{"compound": "Al2K2SSe3", "space_group": "P1", "method": "PBEsol", "calculated energy band gap [eV]": 2.80}
{"compound": "wolframite-type MgMoO4", "space_group": "P2/c", "observed": "MgMoO4 (C2/m): refractive index = 1.83 (powder, at 589 nm, middle principal value, grain immersion in white light)", "method": "LDA", "mean high-frequency relative permittivity": 4.819, "polarization-averaged long-wavelength refractive index": 2.195}
{"compound": "AgCa6Pd5", "space_group": "Cmmm", "system": "(010) surface plane, 7.4 Å slab", "method": "HSE06", "remark": "doubtful: it includes the strain energy of another functional's geometry", "γ_surf [J/m2]": 0.73}
{"compound": "AgCoZr4", "space_group": "P4/mmm", "system": "(110) surface plane, 4.5 Å slab", "method": "HSE06", "remark": "doubtful: the cells may be in different spin or electronic states, so their differences needn't come from the stated change", "spin polarization around the Fermi energy [%]": 34.08}
{"compound": "hexagonal Si2Y", "system": "Gd substituting for Y, 1 of 8 replaced", "method": "r2SCAN", "density of electronic states g(E) within roughly 0.4 eV on either side of the Fermi level [states/eV per atom]": 0.511, "spin polarization around the Fermi energy [%]": -0.07, "total spin moment per cell [μ_B]": 7.014, "largest local spin magnetic moment μ_spin [μ_B]": 6.806}
{"compound": "CuInSn2", "space_group": "P4/mmm", "system": "(110) surface plane, 11.3 Å slab", "method": "PBEsol", "γ_surf [J/m2]": 0.46}
{"compound": "AuInSn", "space_group": "F-43m", "method": "HISS", "remark": "doubtful", "density of electronic states g(E) within roughly 0.4 eV on either side of the Fermi level [states/eV per atom]": 0.249}
{"compound": "S6SnTiZr", "space_group": "P3m1", "system": "neutral H interstitial defect, calculated in a cell of 36 atoms", "method": "r²SCAN+rVV10", "remark": "doubtful: the moment doesn't fit the electron count, so bands are partly filled on this k-mesh", "total spin moment per cell [μ_B]": 0.571, "largest local spin magnetic moment μ_spin [μ_B]": 0.099}
{"compound": "Fe2MnNi3", "space_group": "P4/nmm", "system": "(100) surface plane, 3.5 Å slab", "method": "PBEsol", "total magnetic moment per atom [Bohr magnetons per atom]": 1.97}
{"compound": "NpN", "space_group": "Fm-3m", "system": "Ti substituting for Np, 1 in 16", "method": "HSE06", "total spin moment per cell [μ_B]": 50.52, "largest local spin magnetic moment μ_spin [μ_B]": 2.882}
{"compound": "Ir3Pt", "space_group": "P4/mmm", "system": "(110) surface plane, 9.6 Å slab", "method": "PBEsol", "work function [eV]": 5.67}
{"compound": "BiSbTe3", "space_group": "Pmn2_1", "system": "sheet, 1-layer", "method": "vdW-DF-cx", "remark": "doubtful: it includes the strain energy of another functional's geometry", "ΔHf [eV atom⁻¹]": -0.01}
{"compound": "Cd3S2Te", "space_group": "Cm", "system": "Se substituting for S (site 4 of 4), 1 of 12 replaced", "method": "LDA", "calculated maximum gap around the Fermi energy [eV]": 0.367, "calculated highest occupied to lowest unoccupied eigenvalue gap [eV]": 0.367}
{"compound": "Si", "space_group": "Ia-3", "system": "Mo substituting for Si, 1 in 64", "method": "mBEEF", "remark": "doubtful: it includes the strain energy of another functional's geometry", "ΔE_sub [eV]": 2.09}
{"compound": "Ag2Al4Ga", "space_group": "R-3m", "system": "Cd substituting for Ag, 1 of 8 replaced", "method": "r²SCAN+SOC", "remark": "doubtful: it includes the strain energy of another functional's geometry", "ΔE_sub [eV]": 0.50}
{"compound": "Hf2Zr3N5", "space_group": "I4/mmm", "system": "neutral N vacancy (next to 1 Hf and 5 Zr), 50-atom cell", "method": "HSE06", "density of electronic states g(E) within roughly 0.4 eV on either side of the Fermi level [states/eV per atom]": 0.261}
{"compound": "Au8Ir", "space_group": "I4/mmm", "system": "(110) surface plane, 12.2 Å slab", "method": "PBEsol", "density of electronic states g(E) within roughly 0.2 eV on either side of the Fermi level [states/eV per atom]": 0.520}
{"compound": "CsO6Te2", "space_group": "Fd-3m", "system": "neutral Te vacancy, 36-atom cell, chemical potentials of the pure elements", "method": "r2SCAN", "remark": "doubtful", "ΔEf [eV]": 8.06}
{"compound": "VSnGe", "space_group": "P3212", "method": "PBEsol+DMFT", "highest long-lived on-site d-electron moment in the paramagnetic (PM) phase [μ_B]": 0.552, "maximum instantaneous local moment of a d shell [μ_B]": 2.060, "ratio of the quasiparticle effective mass to the band mass": 1.512}
{"compound": "InSiTe3", "space_group": "P-31m", "method": "evGW0@r²SCAN", "calculated minimum direct energy gap [eV]": 1.391}
{"compound": "LaSSeY", "space_group": "R3m", "system": "(11-20) surface plane, 4.0 Å slab", "method": "HSE06", "calculated energy band gap [eV]": 0.00}
{"compound": "FrAgS", "space_group": "Cmcm", "system": "(010) surface, 13.7 Å film", "method": "LDA", "ionization energy [eV]": 3.73}
{"compound": "GePt2Si2", "space_group": "P2_1/m", "method": "r2SCAN", "ΔHf [eV atom⁻¹]": -0.45}
{"compound": "DyCu2Si2", "space_group": "I4/mmm", "method": "PBEsol+SOC", "total magnetic moment per atom [Bohr magnetons per atom]": 0.92}
{"compound": "Bi2S3Sb4Te6", "space_group": "Cm", "method": "HISS", "calculated minimum direct energy gap [eV]": 0.798, "hole eff. mass (directional harmonic avg.) [m₀]": 0.357}
{"compound": "Nb2Pt3S8Se2", "space_group": "P-3m1", "system": "neutral Se vacancy, calculated in a cell of 45 atoms", "method": "rMS-RPBEl", "remark": "doubtful: the cells may differ in a second way, such as a distortion that only some of them made, so their differences needn't come from the stated change", "density of electronic states g(E) within roughly 0.4 eV on either side of the Fermi level [states/eV per atom]": 0.326}
{"compound": "Hg3SeTe2", "space_group": "P3m1", "method": "HISS", "calculated highest occupied to lowest unoccupied eigenvalue gap [eV]": 0.000}
{"compound": "GeRu2SiY", "space_group": "I4mm", "system": "(100) surface plane, 8.3 Å slab", "method": "PET-OMat-S (machine-learned potential)", "γ_surf [J/m2]": 2.01}
{"compound": "InK2NaSb2", "space_group": "Cmce", "system": "neutral Sb vacancy (4-fold site), calculated in a cell of 24 atoms", "method": "HSE06", "remark": "doubtful: a hybrid seldom loses a moment, so this one has probably kept a false state from its start", "calculated maximum gap around the Fermi energy [eV]": 0.368, "calculated highest occupied to lowest unoccupied eigenvalue gap [eV]": 0.000, "total spin moment per cell [μ_B]": 0.000, "largest local spin magnetic moment μ_spin [μ_B]": 0.000}
{"compound": "F6ReZn", "space_group": "R-3", "system": "O substituting for F, O doping level: 16.7%", "method": "PBE0", "remark": "doubtful", "calculated maximum gap around the Fermi energy [eV]": 2.700}
{"compound": "Cd2Mg3O7Zn2", "space_group": "Cm", "system": "neutral antisite Cd on the Zn sublattice (site 2 of 2), calculated in a cell of 42 atoms", "method": "DD-PBE0", "calculated maximum gap around the Fermi energy [eV]": 3.001, "calculated highest occupied to lowest unoccupied eigenvalue gap [eV]": 3.001}
{"compound": "Ca2MgO3", "space_group": "P-3m1", "system": "(11-20) surface plane, 6.5 Å slab", "method": "r²SCAN+D3(BJ)", "calculated energy band gap [eV]": 2.86}